Calculated properties

| Formula | Symmetry | Theory | V/N [Å3/atom] | expt. |
|---|---|---|---|---|
| GeSi2 | I-4m2, no. 119 | PBEsol | 20.8 | - |
| B-ditantalum pentoxide | - | PBE0 | 12.0 | Ta2O5 (Pmmm): volume 12.73 Å³/atom (diffraction) |
| LiIrS2 | P3m1, no. 156 | HSE06 | 17.1 | - |
| CdZn3S2Se2 | R3m, no. 160 | LDA | 21.5 | - |
| Zn2AlNO2 | Cmc21, no. 36 | MS1 | 11.4 | - |
| SrSnN | P4/nmm | r²SCAN | 21.2 | - |
| In4SbN3 | P-43m, no. 215 | PET-OMAD-S (machine-learned potential) | 19.4 | - |
| Cs2TaSBr5 | I4mm, no. 107 | PET-OMat-S+D3(BJ) (machine-learned potential) | 34.0 | - |